Simulation summary

wurtzite BeO (space group P63mc), at 10 GPa by GGA-PBEsol => B$_{0}$ 256 GPa; vs expt.: BeO (wurtzite, P63mc) at ambient pressure: bulk modulus = 222.83 GPa (298 K, isothermal, Hill average of single-crystal elastic constants, ultrasonic pulse)
AlBP$_{2}$ (space group P3m1) by r2SCAN meta-GGA => direction-averaged hole mass m$_{h}$ (harmonic mean) 0.412 mₑ
CdMgS$_{2}$ (space group P3m1), [0001] axis strained by +3%, remaining dimensions unchanged by GGA-PBEsol => strain energy per atom 5.462 meV atom⁻¹, uniaxial stress σ (positive in tension) 2.661 GPa
ZrRuNb2N4 (space group P-6m2) by GGA-PBEsol => atomic volume 10.6 Å³ per atom
chalcopyrite GaAgTe$_{2}$ by PET-OMAD-S (machine-learned potential) => Voigt–Reuss–Hill shear modulus 17.34 GPa, modulus of elasticity (Hill average) 46.23 GPa, single-crystal elastic constant C11 61.95 GPa, single-crystal elastic constant C12 39.60 GPa, single-crystal elastic constant C13 38.43 GPa, single-crystal elastic constant C33 57.90 GPa
AlRhMoNb (space group P4mm) by GGA-PBEsol => E$_{f}$ -0.35 eV per atom
MoTi (space group Pm$\bar{3}$m) by GGA-PBEsol => electronic density of states near the Fermi level (within about 0.2 eV) 1.675 states/eV per atom, mean magnitude of the group velocity on the Fermi surface 4.365 10⁵ m/s, Voigt–Reuss–Hill shear modulus 13.86 GPa, modulus of elasticity (Hill average) 40.57 GPa, single-crystal elastic constant C11 238.1 GPa, single-crystal elastic constant C12 159.1 GPa
Ta$_{4}$AsP$_{3}$ (space group C2) by GGA-PBEsol => mass density 11.67 g/cm3, mean NN distance 2.519 Å, a-axis length 4.727 Å, cell length b 11.35 Å, unit-cell parameter c 4.729 Å, ∠(a, c) of the conventional cell 90.35 deg
layered NbLiO$_{2}$, under 16 GPa pressure by PET-MAD-S 1.6 (machine-learned potential) => atomic volume 8.7 Å³ per atom; vs expt.: NbLiO2 (P63/mmc) at ambient pressure: volume = 9.66 Å³/atom (diffraction)
diamond cubic Sn, +1.6% (110) biaxial strain by r2SCAN meta-GGA => atomic volume 36.2 Å³ per atom; vs expt.: unstrained Sn (Fd-3m): volume = 34.19 Å³/atom (diffraction)
LiIrGa2 (space group Fm-3m), at 9 GPa by GGA-PBEsol => B$_{0}$ 183 GPa
Pb$_{3}$GeO$_{8}$ (space group Immm) by GGA-PBE => atomic volume 13.4 Å³ per atom